Calculated properties

r2SCAN+rVV10 run on AgCd2InS4 (silver cadmium indium sulfide) (Cm) finished: lowest energy change on exchanging the positions of two dissimilar atoms = 0.06 eV
r2SCAN+rVV10 run on SrGaAsO (P63mc), (10-10) surface finished: EA (semi-local DFT) = 2.22 eV, semi-local DFT ionization potential (IP) = 4.04 eV
r2SCAN+rVV10 run on Y5Ge2Sb2 (Cmce) finished: bulk modulus = 69 GPa
hybrid DFT (HSE06) run on Ni16Ti7GeO32 (P-43m) finished: ρ_calc = 5.36 g cm⁻³, energy above the lowest-energy combination of other phases = 0 meV atom⁻¹
DFT (r2SCAN) run on (001) tungsten(VI) oxide surface (P21/c) finished: valence band maximum below the vacuum level = 8.1 eV
DFT (r2SCAN) run on Sr4Bi6O19 (strontium bismuth oxide) (I23), Be_i finished: effective volume of one added beryllium atom = 7.9 Å3, M_tot(host cell + one Be atom) − M_tot(host cell) = 0.00 μ_B
DFT (r2SCAN) run on Pd5InAs (palladium indium arsenide) (P4/mmm), (112) slab finished: workfunction = 4.7 eV
r2SCAN+rVV10 run on KAg2Te2 (potassium silver telluride) (I4/mmm), (102) slab finished: specific surface energy = 0.4 J/m^2
DFT (r2SCAN) run on (21-31) intermetallic LaAg2Ga3 surface (P6/mmm) finished: specific surface energy = 0.9 J/m^2
DFT (r2SCAN) run on V2FeB2 (vanadium iron boride) (P4/mbm), (221) slab finished: specific surface energy = 3.7 J/m^2
hybrid DFT (HSE06) run on Na2ZnSe2 (sodium zinc selenide) (Ibam) finished: calculated bandgap energy = 2.9 eV; vs observed: band gap 2.9 eV (powder, diffuse reflectance)
r2SCAN+rVV10 run on Zr5S2 (C2/c), (100) surface finished: specific surface energy = 1.7 J/m^2
r2SCAN+rVV10 run on TlAc4Te3 (thallium actinium telluride) (I4/mmm) finished: G = 26 GPa, Young's modulus = 67 GPa
DFT (r2SCAN) run on Ba2Pt4Ge5 (barium platinum germanide) (Cmcm), (110) slab finished: r2SCAN molecular adsorption energy of CH4 = -0.14 eV
an optimally tuned hybrid (PBE-based) run on Cu2InBS4 (I-4) finished: optimally tuned short-range exact-exchange fraction = 24.5 %, position variance ⟨r²⟩ − ⟨r⟩² of the tuning Wannier function = 4.33 Å²
DFT (r2SCAN) run on V3SiC (Cmcm), dilute-limit Hg incorporation finished: solution enthalpy ΔH_sol of mercury = 1.56 eV, Hg solution enthalpy at saturation = 1.56 eV, change in crystal volume on incorporating a single mercury impurity = 8.7 Å3